1. CdAc2O4 (space group I4/mmm): DFT-r2SCAN mean distance to the nearest neighbour 2.237 Å, lattice constant a 4.237 Å, lattice constant c 13.09 Å, mean distance from the Cd site to its 4 nearest neighbours 2.118 Å
2. tetragonal ZrTiZn (space group I4mm, no. 107): DFT-HSE06 bulk modulus 111 GPa
3. tetragonal Ca<sub>2</sub>CuNiGe<sub>2</sub> (space group P-4m2, no. 115): DFT-HSE06 volume 19.8 Å³ per atom
4. trigonal SnGe<sub>3</sub>C<sub>2</sub> (space group P3m1, no. 156), at 7.5 gigapascals: DFT-HSE06 calculated band gap 0.00 eV
5. NaCl-type MgSe, (001)-plane biaxial strain: -2%: SCAN0 calculated smallest direct gap 4.850 eV [expt.: unstrained MgSe (zinc blende, F-43m): band gap = 4.05 eV (300 K)]
6. orthorhombic In<sub>2</sub>GaBSb<sub>3</sub>P (space group Pmm2, no. 25): DFT-r2SCAN density 5.521 g/cm³, mean distance to the nearest neighbour 2.412 Å, lattice constant a 4.146 Å, lattice constant b 8.379 Å, lattice constant c 6.117 Å, mean distance from Sb to its nearest neighbour 2.344 Å
7. orthorhombic Ta<sub>3</sub>Al<sub>5</sub> (space group Pmmm, no. 47): DFT-PBEsol volume 16.0 Å³ per atom
8. Ta2NbGe6 (space group C222): SevenNet-l3i5 (machine-learned potential) (remark: without LO-TO splitting) top optical phonon 274 cm⁻¹
9. Ti3MoWAl (space group I4/mmm): HISS volume 15.9 Å³ per atom
10. orthorhombic Sn<sub>3</sub>CSi<sub>2</sub> (space group Imm2, no. 44): PET-OMAD-S (machine-learned potential) energy of formation 0.42 eV per atom
11. chalcopyrite ZnSiSb<sub>2</sub>: rev-vdW-DF2 mean electron mass 0.02 electron masses
12. TiNb2Al (space group P42/mmc): HSEsol volume 16.6 Å³ per atom
13. cubic TaMnCoAl (space group F-43m, no. 216), at 1.5 gigapascals: PET-OMat-S+D3(BJ) (machine-learned potential) volume 12.6 Å³ per atom
14. MgLa2HfO6 (space group C2/m): DFT-r2SCAN mean electron mass 1.18 electron masses
15. orthorhombic TiMoPtAl<sub>5</sub> (space group Pmm2, no. 25): PET-OMat-S (machine-learned potential) (remark: without LO-TO splitting) top optical phonon 380 cm⁻¹
16. tetragonal Al<sub>4</sub>P<sub>3</sub>As (space group P-4m2, no. 115), +1.6% [100] uniaxial strain, lateral dimensions fixed: DFT-r2SCAN mean distance to the nearest neighbour 2.393 Å, shortest distance from Al to its first shell of neighbours 2.383 Å, longest distance from Al to its first shell of neighbours 2.451 Å
17. PtCl3I (space group C2/m): TASK mean electron mass 0.65 electron masses
18. alpha-SeO<sub>2</sub>: HSE06+D3(BJ) lowest optical phonon at the zone centre (negative if imaginary) 45.29 cm⁻¹
19. chalcopyrite CuInSe2 (space group I-42d): PET-OMAD-S (machine-learned potential) volume 24.1 Å³ per atom [expt.: volume = 24.30 Å³/atom (293 K, diffraction)]
20. V2MoRu (space group Fm-3m): DFT-HSE06 energy of formation -0.39 eV per atom
21. CrLaO3 (space group R-3c, #167): DFT-PBEsol (remark: not the ground state) calculated band gap 0.66 eV [expt.: CrLaO3 (Pnma): band gap = 3.21 eV (powder)]
22. monoclinic Ba<sub>2</sub>N<sub>2</sub>Br (space group C2/c, no. 15), -2.4% [100] uniaxial strain: HISS calculated band gap 0.00 eV
23. rhombohedral Ca<sub>2</sub>HgZnS<sub>4</sub> (space group R3m, no. 160): PET-MAD-S 1.6 (machine-learned potential) energy of formation -1.32 eV per atom
24. rhombohedral Rb<sub>3</sub>K<sub>2</sub>AgBiSb (space group R3m, no. 160): DFT-HSE06 highest zone-centre vibration of the computed cell 169.4 cm⁻¹, energy of mixing from Rb3K2AgSb2 and Rb3K2AgBi2 in the R-3m structure 0.764 meV/atom